tetragonal P1 Pd5 Tl1 (P4/mmm, No. 123) by r2SCAN meta-GGA -> volume 15.9 Å³ per atom
Ta8W56N (I4mm), no spin by r2SCAN meta-GGA -> volume 16.0 Å³ per atom
orthorhombic Mo7 Nb8 O32 Sb1 (Fmmm, No. 69) by r2SCAN+U -> volume 12.1 Å³ per atom
trigonal Br7 Re3 Se7 (P31c, No. 159) by r2SCAN+rVV10 -> volume 27.1 Å³ per atom [experimental value: volume = 27.21 Å³/atom (diffraction)]